Within PBEsol, SrY2F8 [C2/m] is found to have an effective mass of electrons of 0.86 m_e. Ba2CaB2Se4S2 [P-1] was studied in PBEsol, where its calculated VBM–CBM gap equals 1.74 eV. BaCa3Ag4Sn4 [C2] was studied in r²SCAN, where its density of states N(E) averaged over approximately EF ± 0.4 eV equals 0.285 states/eV per atom, its highest phonon frequency at q = 0 for the cell used in the calculation equals 170.3 1/cm and its energy of mixing ΔE_mix (reference states: BaAgSn and CaAgSn, both in space group Imm2) equals 18.58 meV atom⁻¹. Within r2SCAN+D3(BJ), zirconium diselenide [R-3m] (at 4 GPa) is found to have a lattice parameter a of 3.719 angstrom, a c of 17.95 angstrom, a density of 5.772 g/cm³, a mean nearest-neighbor separation of 2.663 angstrom, a shortest Zr nearest-neighbour distance of 2.663 angstrom and a longest Zr–neighbour distance in the first coordination sphere of 2.663 angstrom. When ZrSe2 (hexagonal, P-3m1) at ambient pressure is measured, the density is 5.48 g/cm³. wurtzite magnesium telluride (-2% uniaxial strain along [11-20]) was studied in LDA, where its low-frequency dielectric constant equals 7.8. When unstrained MgTe (β, wurtzite, P63mc) is measured, the static permittivity is 6.1. Within r²SCAN, L10 AuCu [P4/mmm] (+2% uniaxial strain along [100]) is found to have a lowest q = 0 optical phonon frequency ν_opt (minus sign if imaginary) of 138.6 1/cm. Within PBEsol, TaV3Pd4 [I4mm] is found to have a density of states N(E) averaged over approximately EF ± 0.4 eV of 0.926 states/eV per atom, a highest phonon frequency at q = 0 for the cell used in the calculation of 260.7 1/cm and an energy of mixing ΔE_mix (reference states: TaPd and VPd, both in space group P4/nmm) of 19.45 meV atom⁻¹. Within BEEF-vdW, Hg4S3Te [Amm2] is found to have a cell volume per atom of 30.4 Å3/atom. Sr2Au [Fm-3m] (on the lattice of Sr2Ir) was studied in HSE06, where its calculated VBM–CBM gap equals 0.00 eV. Cu2SiSe3 [Imm2] (at 2 GPa) was studied in r²SCAN, where its density of states N(E) averaged over approximately EF ± 0.2 eV equals 0.066 states/eV per atom. CuAl2-type Ta2Ni [I4/mcm] was studied in EAM (force field) (remark: without LO-TO splitting), where its highest Γ-point phonon frequency equals 301 1/cm. half-Heusler TiRhSb [F-43m] was studied in r²SCAN, where its calculated VBM–CBM gap equals 0.94 eV. tetragonal lead titanate (+1.5% uniaxial strain along [110]) was studied in SevenNet-l3i5+D3(BJ) (machine-learned potential), where its cell volume per atom equals 12.8 Å3/atom. Experiment gives unstrained PbTiO3 (P4mm) a volume of 12.66 Å³/atom (90 K, diffraction). Pb4GeS3Se2 [I4mm] was studied in vdW-DF3-opt1, where its cell volume per atom equals 26.0 Å3/atom. Within PET-MAD-S 1.6 (machine-learned potential), magnesium sulfide [R3m] is found to have a lowest q = 0 optical phonon frequency ν_opt (minus sign if imaginary) of 78.46 1/cm. K4OBrI [I4mm] was studied in SevenNet-l3i5 (machine-learned potential) (remark: without LO-TO splitting), where its highest Γ-point phonon frequency equals 257 1/cm. Within r²SCAN, YLuH4 [P4/mmm] (1 + 1 superlattice) is found to have a phonon-limited basal-plane resistivity at 300 K of 16.10 micro-ohm cm, a phonon-induced electrical resistivity in the c direction at 300 K of 15.81 micro-ohm cm, a dimensionless electron–phonon coupling λel-ph of 0.325 and an electronic mean free path ℓ at 300 K of 9.543 nm. Within PBEsol+D3, In3AlS6 [R3] is found to have an effective mass of electrons of 0.11 m_e. Within PBEsol, Fr6Te2SeS [P3] is found to have a compression modulus of 13 GPa. Cs2TlCl3 [Immm] (-0.75% biaxial strain in the (001) plane) was studied in SCAN+rVV10, where its E(ε) − E(0) equals 0.501 meV atom⁻¹ and its mean in-plane stress (negative in compression) equals -0.226 GPa. LiAg2BiCl6 [R3] was studied in PBEsol (remark: doubtful), where its harmonic mean of the directional hole effective masses equals 1.957 m_e. Within r2SCAN+D3(BJ), BiN2F5 [Immm] (+1.2% shear strain between [010] and [100]) is found to have an E(ε) − E(0) of 0.049 meV atom⁻¹ and a shear stress σs of 0.075 GPa. MnGa2Sn6 [P-62m] was studied in r²SCAN (remark: not the ground state), where its cell volume per atom equals 23.7 Å3/atom. Within HSE06, Ti4AlGe [I422] is found to have a density of states N(E) averaged over approximately EF ± 0.2 eV of 0.446 states/eV per atom, a polycrystalline shear modulus in the Voigt-Reuss-Hill approximation of 86.80 GPa, an E_VRH of 214.5 GPa, a second-order elastic constant C11 of 208.3 GPa, a second-order elastic constant C12 of 115.5 GPa and a second-order elastic constant C13 of 68.68 GPa. Pb2Hg3Te5 [I-4m2] was studied in r²SCAN, where its harmonic mean of the directional hole effective masses equals 0.588 m_e. Within PET-OMAD-S (machine-learned potential), SnSi7 [Amm2] (remark: without LO-TO splitting) is found to have a highest Γ-point phonon frequency of 482 1/cm. Within LDA, PbSiGe6 [I-4] is found to have a compression modulus of 67 GPa. Within PBEsol, cadmium cyanamide [R-3m] (-0.5% biaxial strain in the (0001) plane) is found to have a lowest q = 0 optical phonon frequency ν_opt (minus sign if imaginary) of 191.8 1/cm, a direction-averaged optical dielectric constant of 4.627, a static refractive index n(0) averaged over directions of 2.151 and an extraordinary minus ordinary refractive index of 0.743. Within PBEsol, MgScAu2 [P63/mmc] is found to have a polycrystalline shear wave velocity of 1.883 km/s and a θD^el of 236.5 K. ZrPbO4 [I-4m2] was studied in PBEsol (remark: without LO-TO splitting), where its highest Γ-point phonon frequency equals 644 1/cm. Within r²SCAN, HfTaVSi6 [P2] is found to have a lattice parameter a of 4.729 angstrom, a unit cell dimension b of 6.556 angstrom, a c of 4.774 angstrom, a density of 7.458 g/cm³, a mean nearest-neighbor separation of 2.536 angstrom and a β angle of the conventional unit cell of 119.4 deg. Within r2SCAN+D3(BJ), BaSnO2 [Pmmn] (remark: doubtful: it includes the strain energy of another functional's geometry) is found to have a formation energy per atom of -2.16 eV per atom.